When HfZrO4 [P-4m2] (-1.6% biaxial strain in the (001) plane) is calculated with LDA, the V/N is 10 Å^3/atom.

When Zn2SSe [P3m1] (+1% biaxial strain in the (0001) plane) is calculated with PBEsol, the V/N is 21 Å^3/atom.

When cubic perovskite caesium lead fluoride (+1.5% biaxial strain in the (001) plane) is calculated with PBE+D3, the V/N is 24 Å^3/atom. As measured, unstrained CsPbF3 (Pm-3m) has a volume of 22.12 Å³/atom (diffraction).

When Y4P2S3 [P-6m2] is calculated with MACE-MPA-0 (machine-learned potential), the V/N is 25 Å^3/atom.

We ran PET-MAD-S 1.6+D3(BJ) (machine-learned potential) on In3GaPAs3 [Pm] (-1.2% biaxial strain in the (100) plane) and found that its V/N is 26 Å^3/atom.

We ran PBE+D3(BJ) on WMoS2Se2 [Pm] (-0.5% biaxial strain in the (001) plane) and found that its V/N is 18 Å^3/atom.

We ran LAK on NbTiC2 [R-3m] and found that its V/N is 11 Å^3/atom.

When the zirconium niobium nitride Zr4NbN5 [R-3m] is calculated with PET-OMAD-S (machine-learned potential), the V/N is 12 Å^3/atom.

We ran LDA on cadmium germanium nitride [P3m1] and found that its V/N is 13 Å^3/atom.

When Mo4Se7Te [Cm] is calculated with r2SCAN+D3(BJ), the V/N is 21 Å^3/atom.

We ran MACE-MPA-0 (machine-learned potential) on In4P2AsSb [P-4m2] (+1.5% biaxial strain in the (001) plane) and found that its V/N is 30 Å^3/atom.

We ran r²SCAN on samarium metal [P63/mmc] and found that its V/N is 39 Å^3/atom. As measured, it has a volume of 33.79 Å³/atom (diffraction).

We ran PBE on zinc monosulfide [P63/mmc] and found that its V/N is 17 Å^3/atom. Experiment gives ZnS (P63mc) a volume of 19.81 Å³/atom (diffraction).

When the niobium titanium vanadium oxide Nb2TiVO8 [Cm] (-1.5% uniaxial strain along [010]) is calculated with PBEsol, the V/N is 12 Å^3/atom.

We ran PBE on the magnesium zinc oxide MgZn3O4 [P3m1] (-1% biaxial strain in the (0001) plane) and found that its V/N is 12 Å^3/atom.

We ran SevenNet-l3i5 (machine-learned potential) on the indium gallium oxide InGaO2 [Cmmm] and found that its V/N is 20 Å^3/atom.

We ran MACE-MPA-0 (machine-learned potential) on Cd4As2S [P3m1] (-1% biaxial strain in the (0001) plane) and found that its V/N is 30 Å^3/atom.

We ran MACE-MPA-0 (machine-learned potential) on the lithium zinc boride LiZn3B [P6/mmm] (at 9 GPa) and found that its V/N is 13 Å^3/atom.

We ran PBE on intermetallic Al13Os4 [C2/m] (+0.75% uniaxial strain along [100]) and found that its V/N is 16 Å^3/atom.

We ran MACE-MPA-0 (machine-learned potential) on tetranickel nitride [Pm-3m] (-0.5% biaxial strain in the (110) plane) and found that its V/N is 10 Å^3/atom.

We ran PET-MAD-S 1.6 (machine-learned potential) on intermetallic Ni3Sn4 [C2/m] (+1% uniaxial strain along [010]) and found that its V/N is 18 Å^3/atom. Measurements on unstrained Ni3Sn4 (C2/m) find a volume of 17.86 Å³/atom (diffraction).

When the sodium silver chloride Na3Ag2Cl5 [C2/m] (-0.75% uniaxial strain along [001]) is calculated with PBE, the V/N is 23 Å^3/atom.

We ran LDA on hafnium monosilicide [Cmmm] and found that its V/N is 17 Å^3/atom. When HfSi (Pnma) is measured, the volume is 16.97 Å³/atom (diffraction).

When the indium gallium aluminum nitride In2GaAlN4 [Pm] (-1% uniaxial strain along [001]) is calculated with PET-MAD-S 1.6 (machine-learned potential), the V/N is 13 Å^3/atom.